Computed values

[GW (G0W0@LDA)] t-hafnium oxide, +1.5% uniaxial strain parallel to [100]: computed Eg^dir = 6.437 eV; vs experimental value: unstrained HfO2 (phase not stated): smallest direct gap 5.9 eV
[rev-vdW-DF2] Hf3ZrCN3 [Pm]: computed band gap Eg = 0.00 eV
[WC] tetragonal strontium stannate [I4/mcm], at a pressure of 2.5 GPa (remark: doubtful: it includes the strain energy of another functional's geometry): ΔH relative to Pm-3m = -49.96 meV/atom
[GGA-PBEsol] Ru2IrPdSi8 [R3m], at a pressure of 6 GPa: atomic volume = 14.6 Å3/atom
[MACE-MPA-0 (machine-learned potential)] CaTi2O4-type magnesium aluminate: ΔEf = -3.02 eV/atom; vs experimental value: MgAl2O4 (Fd-3m): formation enthalpy -2299.1 kJ/mol, or -3.4041 eV/atom (298.15 K, oxide melt solution calorimetry)
[LDA] ordered In0.5GaAl0.5O3 [R3]: electron band mass = 0.24 mₑ
[LDA] ScB4As5 [R3m] (remark: doubtful: it includes the strain energy of another functional's geometry): ΔEf = -0.05 eV/atom
[r²SCAN] Mn6GaSn [P-6m2], +1.6% uniaxial strain parallel to [0001]: computed band gap Eg = 0.00 eV
[LAK] ordered ScGa0.5Al0.5O3 [Cm], lattice parameters set to In2GaAlO6 values: computed band gap Eg = 4.51 eV
[HSE06] ZrPtS4 [P2/m], +0.8% biaxial strain in the (100) plane: computed band gap Eg = 1.23 eV
[GGA-PBEsol] Hf3VO8 [C2/m], uniaxially strained by +3% along [010], zero transverse strain: average nearest-neighbor distance = 2.012 angstrom, shortest Hf–neighbor distance in the first coordination shell = 2.063 angstrom, longest Hf bond length in the first coordination shell = 2.139 angstrom
[GGA-PBEsol] InGaAlP3 [P3m1]: mh* (harmonic average over directions) = 0.236 mₑ, isotropic shear modulus μ (Hill approximation) = 41.92 GPa, VRH Young's modulus = 106.7 GPa, stiffness matrix element C11 = 139.8 GPa, stiffness matrix element C12 = 49.00 GPa
[GFN1-xTB (tight binding)] zinc-blende GaP [F-43m], -2% biaxial strain in the (001) plane: atomic volume = 22.0 Å3/atom; vs experimental value: unstrained GaP (F-43m): volume 20.24 Å³/atom (diffraction)
[PET-OMAD-S (machine-learned potential)] ordered Ga0.5Al0.5N [P3m1], ordered P3m1 structure with 25% unlike-atom pairs: ΔEf = -1.05 eV/atom
[GGA-PBEsol] Pb2TiZrO6 [I4mm]: ΔEf = -2.49 eV/atom
[r2SCAN+rVV10] ScLuAl2O6 [I-42m]: computed band gap Eg = 3.51 eV
[GGA-PBE] Mg4InNbO8 [I-4]: mass density = 3.652 g/cm3, average nearest-neighbor distance = 1.913 angstrom, a-axis length = 7.401 angstrom, unit cell dimension c = 7.188 angstrom, average distance from the In site to its 4 nearest neighbors = 2.057 angstrom
[rev-vdW-DF2] ordered SnS0.25Se0.5Te0.25 [Pm]: atomic volume = 28.1 Å3/atom
[GGA-PBEsol] TaNbCo4 [R-3m], -3% uniaxial strain along [1-100], other dimensions held: average nearest-neighbor distance = 2.422 angstrom, shortest Ta–neighbor distance in the first coordination shell = 2.665 angstrom, longest Ta bond length in the first coordination shell = 2.873 angstrom
[revPBE] cubic SrTiO3 [Pm-3m] (remark: doubtful: it includes the strain energy of another functional's geometry): ΔEf = -2.94 eV/atom; vs experimental value: formation enthalpy -1672.4 kJ/mol (298 K)
[GGA-PBE] Tb10Ru3Fe3Ga4 [R3]: atomic volume = 21.6 Å3/atom
[GGA-PBE] ordered Si2.5Ge0.5N4 [Pm]: shortest N–neighbor distance in the first coordination shell = 1.725 angstrom, longest N bond length in the first coordination shell = 1.846 angstrom
[HSE06] rock-salt lead telluride, +0.8% (111) biaxial strain: computed Eg^dir = 1.017 eV; vs experimental value: unstrained PbTe (rocksalt, Fm-3m): smallest direct gap 0.32 eV (300 K, direct)
[r2SCAN+rVV10] Ti2CoAuP2 [Pmn21], lattice parameters set to Mn2CoAuP2 values: density of states N(E) averaged over approximately EF ± 0.4 eV = 0.739 states/eV per atom
[rev-vdW-DF2] GeScSbTe4 [R3m]: atomic volume = 30.0 Å3/atom
[PET-MAD-S 1.6 (machine-learned potential)] ordered Mg0.75Zn0.25Se0.25Te0.75 [R3m]: atomic volume = 30.5 Å3/atom
[PBE+D3(BJ)] ordered WS0.5Se1.5 [P3m1]: atomic volume = 19.2 Å3/atom
[GGA-PBEsol] ordered In0.75Ga0.25Se, sheet: electron affinity (EA) = 4.29 eV
[MACE-MPA-0 (machine-learned potential)] HfMoN2 [P-3m1]: ΔEf = -0.81 eV/atom
[PBE+D3(BJ)] MoReS3Se [Pmm2], sheared by +1.2% between the [001] and [100] axes: density of states N(E) averaged over approximately EF ± 0.4 eV = 0.428 states/eV per atom, strain energy = 0.623 meV/atom, stress in shear = 0.936 GPa
[GGA-PBE] TaWSi2 [P4/mmm] (remark: without LO-TO splitting): highest optical phonon frequency at Γ = 388 1/cm
[GGA-PBE] ordered InGa0.5Al0.5O3 [Cm]: atomic volume = 12.2 Å3/atom